CuCN2 (Cmcm): theory against experiment

Volume. Measurements give 10.86 Å³/atom (diffraction). Calculations give 10.57 Å³/atom with r2SCAN+rVV10, 9.901 Å³/atom with DFT-PBEsol, 10.89 Å³/atom with DFT-r2SCAN, 11.66 Å³/atom with SevenNet-l3i5 (machine-learned potential), 10.35 Å³/atom with PET-OMat-S (machine-learned potential), 10.84 Å³/atom with rev-vdW-DF2 and 10.54 Å³/atom with r2SCAN+D3(BJ).